r²SCAN run on Zn5V4 (I4/mmm) finished: cell volume per atom = 14 Å³/atom; vs observed: volume 14.22 Å³/atom (diffraction)
r²SCAN run on AlGa2PdSc3Ge2 (Amm2) finished: plasma energy = 3.04 eV, rms band velocity at the Fermi level = 4.11 ×10⁵ m/s, ρλ = 22.8 ×10⁻¹⁶ Ω m², smallest principal plasma frequency = 2.61 eV, largest principal value of ωp = 3.57 eV, ρλ product along the best axis = 16.9 ×10⁻¹⁶ Ω m²
r²SCAN run on In12RhSc4 (Im-3m) finished: interband imaginary permittivity ε″ at 0.5 eV = 85, interband imaginary permittivity ε″ at 0.75 eV = 77, interband imaginary permittivity ε″ at 1 eV = 54, interband imaginary permittivity ε″ at 1.25 eV = 32, interband imaginary permittivity ε″ at 1.5 eV = 26, interband imaginary permittivity ε″ at 2 eV = 22
r²SCAN run on Rh3NiCa2Ge4 (P-4m2) finished: magnitude of the Ni quadrupole coupling constant = 4.09 MHz, frequency of the uppermost Ni NQR line = 2.05 MHz
r2SCAN+U run on TiLaCaO4 (Aem2) finished: Ca-site Vzz = 3.02 ×10²¹ V/m², asymmetry parameter η of the Ca EFG tensor = 0.81, magnitude of the Ca quadrupole coupling constant = 2.98 MHz, frequency of the uppermost Ca NQR line = 0.595 MHz, La-site Vzz = -15.1 ×10²¹ V/m², asymmetry parameter η of the La EFG tensor = 0.64
r2SCAN + SOC run on C14H14ClNO6 (P-1) finished: energy separation of the spin-split valence bands = 0.00 meV, α (VB spin splitting) = 0.00 eV Å, spin splitting of the conduction band = 0.00 meV, spin-splitting parameter α of the conduction band = 0.00 eV Å
r²SCAN run on CaCu3Al2 (Cmcm) finished: unscreened intraband plasma energy = 4.23 eV, minimum principal-axis bare plasma energy ħω_p,min = 4.03 eV, lowest volume plasmon energy Ep = 12.77 eV, −Re(ε)/Im(ε) at a wavelength of 633 nm = 0.46, solar-weighted absorptance of an optically thick sample = 36 %, daylight transmission at 10 nm thickness = 28 %
r²SCAN run on InZnAg4 (P4/mmm) finished: (ρλ)_max (worst transport axis) = 11.1 ×10⁻¹⁶ Ω m²